DFT results

BaSn2O3 in P4/nmm; rev-vdW-DF2; D_calc 5.229 g/cm3; mean NN distance 2.293 Å; cell parameter a 3.990 Å; c 16.86 Å; Ba-site bond length averaged over the 4 nearest neighbours 2.433 Å
rhombohedral Ga₈P₅N₂Sb in R3m; PBEsol; D_calc 4.766 g/cm3; mean NN distance 2.217 Å; cell parameter a 3.741 Å; c 74.36 Å; N-site bond length averaged over the 4 nearest neighbours 2.146 Å
orthorhombic hafnium zirconium niobium oxide (HfZr₂NbO₈) in Amm2; PBE; D_calc 7.103 g/cm3; mean NN distance 2.057 Å; cell parameter a 3.606 Å; b 7.203 Å; c 10.47 Å; Nb-site bond length averaged over the 4 nearest neighbours 2.036 Å
cubic Au in Im3̄m; PBEsol; D_calc 19.18 g/cm3; mean NN distance 2.808 Å; cell parameter a 3.243 Å; Au-site bond length averaged over the 8 nearest neighbours 2.808 Å [expt.: Au (native gold, Fm-3m): density = 19.3 g/cm³]
tetragonal strontium manganese platinum oxide (Sr₂MnPtO₆) in P4/mmm; PBE; D_calc 7.027 g/cm3; mean NN distance 2.105 Å; cell parameter a 3.967 Å; c 7.827 Å; Mn-site bond length averaged over the 6 nearest neighbours 1.955 Å
tetragonal calcium silver oxide (CaAg₂O₂) in I4₁/amd; r²SCAN; D_calc 6.230 g/cm3; mean NN distance 2.128 Å; cell parameter a 5.482 Å; c 10.21 Å; Ca-site bond length averaged over the 2 nearest neighbours 2.238 Å
tetragonal bismuth thallium aluminum oxide (Bi₂TlAlO₆) in P4/mmm; PBE; D_calc 9.166 g/cm3; mean NN distance 2.099 Å; cell parameter a 4.057 Å; c 8.204 Å; Tl-site bond length averaged over the 6 nearest neighbours 2.120 Å
trigonal Ga₂InB₃N₆ in P3m1; PBE; D_calc 5.462 g/cm3; mean NN distance 1.705 Å; cell parameter a 2.955 Å; c 14.90 Å; In-site bond length averaged over the 3 nearest neighbours 2.041 Å
Ge2Ga2S5 in P-3m1; rev-vdW-DF2; D_calc 4.250 g/cm3; mean NN distance 2.525 Å; cell parameter a 3.659 Å; c 15.00 Å; mean first-shell distance at the S site 2.598 Å
Zr2SiGe in Pmmm; PBE; D_calc 6.252 g/cm3; mean NN distance 2.749 Å; cell parameter a 3.820 Å; b 3.955 Å; c 4.977 Å; Zr-site bond length averaged over the 4 nearest neighbours 2.749 Å
monoclinic tantalum vanadium oxide (TaVO₅) in Pm; LDA; D_calc 6.219 g/cm3; mean NN distance 1.819 Å; cell parameter a 3.736 Å; b 3.602 Å; c 6.251 Å; conventional unit-cell parameter β 98.11 degrees
rhombohedral Zn₂TiSiO₆ in R3; PBEsol; D_calc 5.401 g/cm3; mean NN distance 1.847 Å; cell parameter a 4.967 Å; c 13.07 Å; Ti-site bond length averaged over the 6 nearest neighbours 1.970 Å
trigonal Pt₂Al₃ intermetallic in P3̄m1; PBEsol; D_calc 9.862 g/cm3; mean NN distance 2.514 Å; cell parameter a 4.202 Å; c 5.187 Å; Pt-site bond length averaged over the 11 nearest neighbours 2.696 Å [expt.: a = 4.207, c = 5.173 Å (Ni2Al3 type, powder XRD with LaB6 standard); Pt2Al3 (phase not stated): density = 9.862 g/cm³ (phase stable below 1794 K, X-ray)]
rhombohedral indium gallium aluminum nitride (In₂GaAl₂N₅) in R3m; PBEsol; D_calc 5.582 g/cm3; mean NN distance 1.948 Å; cell parameter a 3.276 Å; c 40.64 Å; N-site bond length averaged over the 4 nearest neighbours 2.019 Å
hexagonal vanadium niobium nitride (VNb₅N₆) in P6̄m2; PBE; D_calc 7.980 g/cm3; mean NN distance 2.183 Å; cell parameter a 2.957 Å; c 16.47 Å; V-site bond length averaged over the 6 nearest neighbours 2.127 Å
2H-GaSb; PBE; D_calc 5.301 g/cm3; mean NN distance 2.688 Å; cell parameter a 4.380 Å; c 7.219 Å; shortest Ga–X distance (X any atom) 2.688 Å [expt.: GaSb (F-43m): density = 5.6137 g/cm³ (single crystal, 298 K)]